Computed values

Heusler Co2MnSi (space group Fm-3m), (110) surface, 7.8 Å film
functional: DFT (PBE)
magnetic moment: 1.08 μB per atom

MnPdTe2 (space group P-3m1), (11-20) surface, 8.3 Å film
functional: DFT (PBEsol)
magnetic moment: 0.86 μB per atom

orthorhombic CrSBr (space group Pmmn, #59)
functional: PBE+rVV10L+U
magnetic moment: 1.00 μB per atom
expt.: saturation moment per atom = 0.9167 μB (orthorhombic layered van der Waals, single crystal, in a saturating field, magnetization)

monoclinic CoNiBr4 (space group C2/m, #12), sheet, 2-layer-thick film
functional: DFT (PBE)
magnetic moment: 0.83 μB per atom

NaMnP (space group P4/nmm), (100) surface, 7.4 Å film
functional: DFT (PBE)
magnetic moment: 0.67 μB per atom

Heusler Ni2MnSn (space group Fm-3m, #225)
functional: DFT (PBE)
magnetic moment: 1.01 μB per atom
expt.: saturation moment per atom = 0.97 μB (low-temperature magnetization)

(11-20) rhombohedral RhCo surface (space group R-3m, #166), t_film = 3.9 Å
functional: DFT (PBEsol)
magnetic moment: 1.25 μB per atom

tetragonal Mn4Ru2SiGe (space group P-4m2, #115)
functional: vdW-DF
remark: doubtful
magnetic moment: 0.50 μB per atom

tetragonal PrAg2Si2 (space group I4/mmm, #139)
functional: r2SCAN meta-GGA
magnetic moment: 0.46 μB per atom

(0001) rhombohedral Fe2O3 surface (space group R-3c, #167), t_film = 4.4 Å
functional: r2SCAN meta-GGA
magnetic moment: 1.20 μB per atom

(110) orthorhombic Co2PdNi surface (space group Pmmm, #47), t_film = 8.3 Å
functional: r2SCAN meta-GGA
magnetic moment: 1.24 μB per atom

(11-20) hexagonal CoPd surface (space group P-6m2, #187), t_film = 5.3 Å
functional: DFT (PBE)
magnetic moment: 1.12 μB per atom

(11-20) NiAs-type CrSb surface (space group P63/mmc, #194), t_film = 7.9 Å
functional: DFT-LDA
magnetic moment: 1.47 μB per atom

Gd2O3, (0001) film, slab thickness of about 12 Å
functional: WC
magnetic moment: 2.80 μB per atom

hexagonal MnMoN2 (space group P63/mmc, #194)
functional: HSE06 hybrid DFT
magnetic moment: 0.77 μB per atom

tetragonal Ni2MnFe (space group P4/mmm, #123)
functional: WC
magnetic moment: 1.86 μB per atom

orthorhombic Mn2FeCo3P3 (space group Amm2, #38)
functional: r2SCAN meta-GGA
magnetic moment: 0.94 μB per atom

MnCoF4 (space group Cmmm), (100) surface, 10.1 Å film
functional: r2SCANh
remark: not the ground state
magnetic moment: 1.33 μB per atom

monoclinic Cr3S4 (space group C2/m, #12)
functional: DFT (PBEsol)
remark: not the ground state
magnetic moment: 1.00 μB per atom

(11-20) hexagonal Mn2SbBi surface (space group P-6m2, #187), t_film = 4.2 Å
functional: PW91
magnetic moment: 1.63 μB per atom

(111) L12 Pd3Fe surface, t_film = 11.0 Å
functional: DFT (PBEsol)
magnetic moment: 1.06 μB per atom

cubic PdFe3 (space group Fm-3m, #225)
functional: rVV10
magnetic moment: 2.12 μB per atom

orthorhombic MnFeSSe (space group Pmm2, #25), sheet, 1 monolayer
functional: DFT-LDA
remark: doubtful
magnetic moment: 0.33 μB per atom

(110) cubic DyLaCdZn surface (space group F-43m, #216), t_film = 5.2 Å
functional: DFT-LDA
magnetic moment: 1.18 μB per atom

(001) fcc Co surface, t_film = 8.7 Å
functional: vdW-DF-cx
magnetic moment: 1.67 μB per atom

tetragonal TiAu2 (space group I4/mmm, #139)
functional: DFT (PBE)
magnetic moment: 0.11 μB per atom

(001) rutile MnF2 surface (space group P42/mnm, #136), t_film = 9.9 Å
functional: PBEsol+U
remark: not the ground state
magnetic moment: 1.67 μB per atom

CoFe (space group Cmmm), (010) surface, 8.0 Å film
functional: DFT (PBE)
magnetic moment: 2.22 μB per atom

(110) D03-ordered Fe3Al surface, t_film = 8.0 Å
functional: DFT (PBEsol)
magnetic moment: 1.59 μB per atom

monoclinic HfZrV2S8 (space group C2/m, #12)
functional: DFT (PBE)
magnetic moment: 0.17 μB per atom

monoclinic V3Al3BiSb2 (space group C2, #5)
functional: DFT-LDA
magnetic moment: 0.12 μB per atom

MnCrFe8B4Si2 (space group I4/m)
functional: DFT-LDA
magnetic moment: 0.67 μB per atom